First-principles data

Ti<sub>8</sub>SiC<sub>3</sub> (space group #166) by r²SCAN -> volume 15 Å³ per atom
Ta5Cr2 (space group R-3m) by r²SCAN -> density 14.80 g/cm³, mean distance to the nearest neighbour 2.629 Å, lattice constant a 4.529 Å, lattice constant c 19.11 Å, mean distance from the Cr site to its 8 nearest neighbours 2.713 Å
Co<sub>2</sub>Ni (space group #164) by GGA-PBEsol -> lowest optical phonon at the zone centre (negative if imaginary) 128.8 cm⁻¹
VN<sub>2</sub>S<sub>6</sub> (space group #146) by PBEsol+DMFT -> largest lasting moment of a d shell in the paramagnet 0.155 μB, largest instantaneous moment of a d shell 1.786 μB, mass enhancement of the quasiparticles 1.067
Pd<sub>3</sub>Au<sub>2</sub>Al (space group #65), -3% equibiaxial strain in (001) by r²SCAN -> lattice constant a 4.045 Å, lattice constant b 12.11 Å, lattice constant c 7.530 Å, density 13.33 g/cm³, mean distance to the nearest neighbour 2.683 Å, shortest distance from Pd to its first shell of neighbours 2.630 Å
Mn<sub>5</sub>Sn<sub>2</sub>Si (space group #65) by PET-OMat-S (machine-learned potential) -> volume 13 Å³ per atom
Cd<sub>2</sub>HgO<sub>3</sub> (space group #44) by GGA-PBEsol -> volume 17 Å³ per atom
CuAlW<sub>2</sub>O<sub>8</sub> (space group #164) by DFT-LDA -> calculated smallest direct gap 1.859 eV
Ag<sub>2</sub>HgSiSe<sub>3</sub>Te (space group #8) by DFT-LDA (remark: doubtful: it includes the strain energy of another functional's geometry) -> formation energy -0.1 eV per atom
K<sub>2</sub>ZrF<sub>4</sub>Br<sub>2</sub> (space group #139) by GGA-PBEsol -> bulk modulus 17 GPa
C6H8In2O4 (space group P-1) by r2SCAN+D3(BJ) -> static dielectric constant 5
Ni<sub>2</sub>BC (space group #9) by r²SCAN -> density of states within about 0.4 eV of the Fermi level 0.443 states/eV per atom, energy relative to the Amm2 order 25.40 meV/atom
Nb<sub>15</sub>Co (space group #65), -0.8% [010] uniaxial strain by GFN1-xTB (tight binding) -> energy relative to the unstrained cell 0.278 meV/atom, uniaxial stress, positive in tension -0.873 GPa
C<sub>10</sub>H<sub>18</sub>Br<sub>2</sub>Sb<sub>4</sub>Te<sub>2</sub>Sn (space group #2) by HSE06+D3(BJ) -> calculated smallest direct gap 1.670 eV
VRhAu (space group #107), with the lattice vectors of NbRhAu by GGA-PBEsol -> net magnetic moment 0.1 μB per atom
MnNi<sub>2</sub> (space group #12) by N12 -> density of states within about 0.4 eV of the Fermi level 1.212 states/eV per atom, largest spin moment on one atom 2.914 μB
Ti<sub>4</sub>TaC<sub>5</sub> (space group #87), 10 GPa by r²SCAN -> density of states within about 0.2 eV of the Fermi level 0.194 states/eV per atom
Rb<sub>2</sub>Ag<sub>2</sub>TiSe<sub>4</sub> (space group #21) by r²SCAN -> mean electron effective mass 0.93 electron masses
SrAgO<sub>2</sub> (space group #123) by SevenNet-l3i5 (machine-learned potential) -> bulk modulus 84 GPa
BeCu<sub>2</sub>SiTeSe<sub>3</sub> (space group #6) by GGA-PBEsol -> density of states within about 0.4 eV of the Fermi level 0.290 states/eV per atom, energy relative to the P1 order with 67% unlike pairs 102.4 meV/atom
magnesium germanium nitride (MgGeN<sub>2</sub>) (space group #166), +1% strain along [1-100], no Poisson relaxation by DD-r2SCANH -> calculated smallest direct gap 4.818 eV [observed: MgGeN2 (Pna21): band gap 4.28 eV (film, optical transmittance)]
Ga<sub>3</sub>Al<sub>3</sub>P<sub>4</sub>Sb<sub>2</sub> (space group #156), with the lattice vectors of Ga<sub>3</sub>Al<sub>3</sub>P<sub>4</sub>As<sub>2</sub> by Hartree-Fock -> calculated smallest direct gap 6.526 eV
TaVMn (space group #74) by SevenNet-l3i5 (machine-learned potential) -> bulk modulus 210 GPa
MgMnCoPt (space group #111), +2% equibiaxial strain in (100) by r²SCAN -> lattice constant c 6.297 Å, density 9.622 g/cm³, mean distance to the nearest neighbour 2.612 Å, shortest distance from Mn to its first shell of neighbours 2.560 Å, longest distance from Mn to its first shell of neighbours 3.304 Å, strain normal to the (100) plane -2.284 %
BaCoO<sub>2</sub> (space group #67), +1.5% biaxial strain parallel to (010), zero out-of-plane strain by GGA-PBEsol -> net magnetic moment 0.0 μB per atom
NbWMn2 (space group P4/mmm, No. 123), ordered P4/mmm structure with 67% unlike-atom pairs by MACE-MPA-0 (machine-learned potential) -> formation energy -0.1 eV per atom
CeAg3Sb2 (space group #164) by rMS-RPBEl -> formation energy -0.4 eV per atom
Ca<sub>3</sub>MgZn<sub>2</sub>N<sub>2</sub>Bi<sub>2</sub> (space group #6) by PET-OMat-S (machine-learned potential) (remark: doubtful: it relaxed to a cell whose proportions differ from the given one's by over 8%) -> volume 22 Å³ per atom
ZrSnSe<sub>4</sub> (space group #44) by DFT-LDA (remark: doubtful: it includes the strain energy of another functional's geometry) -> formation energy -0.8 eV per atom
C<sub>5</sub>H<sub>14</sub>ClN<sub>3</sub> (space group #14) by HSE06+D3 -> volume 9 Å³ per atom [observed: volume 8.96 Å³/atom (143 K, diffraction)]
Nb<sub>2</sub>Mo<sub>5</sub> (space group #139) by HSE -> calculated band gap 0.0 eV
FeCo<sub>2</sub>Ga<sub>3</sub> (space group #123) by PET-OMat-S (machine-learned potential) -> formation energy -0.2 eV per atom